Calculated properties

Q: What does VASP (PBE) give for TiN on 1.8 nm HfO2 and 0.4 nm SiO2, oxygen plane with 3 N, contact plane with 4 Re?
A: The threshold voltage V_th is 0.224 V, the log10(J_G) is -1.74 A/cm², the channel sheet carrier density is 9.87 10¹²/cm² and the EWF is 4.41 eV.

Task: estimate the PBE result for the (001) facet of BaY4In3Sn2 (No. 123).
Answer: work function Φ 1.93 eV

Task: estimate the r2SCAN with independent particles and HSE06's gap, where absorption reaches 1 per μm result for KZnP (No. 194) (gap: HSE06, wavelength: 589, thickness: 500).
Answer: E(α = 1 μm⁻¹) 1.72 eV

Task: estimate the r2SCAN+rVV10 result for the (100) facet of CaNiGe3 (No. 107) (spin polarization neglected).
Answer: work function Φ 4.10 eV

Task: estimate the r2SCAN+rVV10 result for BiHgO2Cl (No. 11).
Answer: computed band gap 2.38 eV

Q: What does r2SCAN give for CsCl-type LiPd (No. 221)?
A: The density ρ is 7.26 g/cm^3, the energy relative to competing phases is 23 meV/atom, the energy of cohesion is 3.23 eV atom⁻¹ and the total DOS at the Fermi energy is 0.28 per eV per atom.

Q: What does PBEsol give for RhPtSb (No. 62)?
A: The ΔE_f is -0.28 eV atom⁻¹.

Q: What does r2SCAN+rVV10 give for the (001) facet of CsAg3MgTe3 (No. 25)?
A: The surface formation energy is 0.35 J m-2.

Q: What does r2SCAN give for NdRhSi (No. 129)?
A: The ΔE_f is -1.01 eV atom⁻¹.

Q: What does r2SCAN give for Pu3Mg4Ni4 (No. 71)?
A: The ΔE_f is -0.12 eV atom⁻¹.

Task: estimate the PBE result for L10 NiZn (P4/mmm).
Answer: computed band gap 0.00 eV

Task: estimate the r2SCAN result for Y2Al3C3N (No. 187).
Answer: mean atomic volume 13.1 Å³ per atom

Task: estimate the r2SCAN result for Ca2SnSe4 (Fd-3m).
Answer: density ρ 4.22 g/cm^3, energy relative to competing phases 114 meV/atom and energy of cohesion 3.90 eV atom⁻¹

Q: What does PBE give for BaIn2Te4 (Cccm) (compare: elements)?
A: The volume per atom (PBE) is 39.57 Å³ per atom and the formation energy (DFT-PBE) is -0.793 eV atom⁻¹.

Task: estimate the r2SCAN+rVV10 result for La2Pd2Cd (P4/mbm).
Answer: mean atomic volume 24.3 Å³ per atom

Q: What does PBE give for CsReRuP2 (No. 119)?
A: The density ρ is 6.73 g/cm^3, the energy relative to competing phases is 104 meV/atom, the energy of cohesion is 4.84 eV atom⁻¹ and the total DOS at the Fermi energy is 0.94 per eV per atom.

Task: estimate the PBE result for the (111) surface of La3Lu (Pm-3m).
Answer: work function Φ 3.16 eV

Task: estimate the r2SCAN+rVV10 result for BeGa2Te4 (No. 82).
Answer: mean atomic volume 28.3 Å³ per atom

Q: What does r2SCAN+rVV10 give for RbSn2F5 (P21/m)?
A: The density ρ is 4.68 g/cm^3, the energy relative to competing phases is 40 meV/atom and the energy of cohesion is 4.12 eV atom⁻¹.

Task: estimate the HSE06 with charged-cell correction result for the 4H polytype of SiC containing 10^18.82 Al dopant atoms/cm³ after growth at 1600 °C with anion share 1.
Answer: E_A − E_V 0.213 eV

Q: What does our DFT code (PBEsol) give for Si: silicon with 1 C and 2 N added, and 1 Si removed, structure 63ed24?
A: The energy difference ΔE with respect to the starting configuration is 1.61 eV.

Q: What does r2SCAN give for SrIr2Al2 (P4/nmm)?
A: The density ρ is 9.22 g/cm^3, the energy relative to competing phases is 50 meV/atom, the energy of cohesion is 5.42 eV atom⁻¹ and the total DOS at the Fermi energy is 0.34 per eV per atom.

Q: What does r2SCAN give for BaNi2Al9 (P6/mmm)?
A: The mean atomic volume is 17.8 Å³ per atom.

Q: What does HSE (33% exact exchange) defect energies in mass action give for 200 °C-grown CuI + 10% CuBr alloy (anion share 0.68, S dopant at 10^15 atoms/cm³) (remark: an upper limit)?
A: The log10 of the compensating charge concentration in cm⁻³ is 12.

Measurements on LiOH (P4/nmm) find a volume of 9.08 Å³/atom (diffraction).
Task: estimate the r2SCAN result for anhydrous lithium hydroxide (No. 198).
Answer: mean atomic volume 7.7 Å³ per atom

Q: What does our DFT code (LDA) give for Ge impurity in strained Si(001) under I (ε = +0.2%, Δμ_I = −0.45 eV)?
A: The excess surface free energy per unit area is 0.628 J m-2, the clearing potential Δμ_clear is -1.19 eV, the average surface stress f is -0.0844 N/m, the distance to the nearest phase transition is 0.71 eV and the segregation energy (E_segr) is -0.0333 eV.

Task: estimate the rev-vdW-DF2 result for TlAl3P2S2 (No. 38).
Answer: magnetic moment per atom 0.00 μB per atom

Task: estimate the PBE result for the (0001) facet of CsLa2Au3Ge3 (No. 187).
Answer: surface formation energy 0.26 J m-2

Task: estimate the DFT code (PBE) result for Pt(111) at 170 °C and 1000 Pa.
Answer: min. ΔE_ex with the 2nd layer 0.00 eV, O + H barrier height 1.06 eV, OH + H activation energy (E_a) 0.24 eV and log₁₀(t_clean/s) -1.13

Q: What does r2SCAN give for BaCuN (No. 131)?
A: The magnetic moment per atom is 0.00 μB per atom.

Q: What does r2SCAN give for KLiSi2O5 (No. 4)?
A: The magnetic moment per atom is 0.00 μB per atom.

Q: What does PBEsol give for NaLi4H5 (No. 87)?
A: The ΔE_f is -0.36 eV atom⁻¹.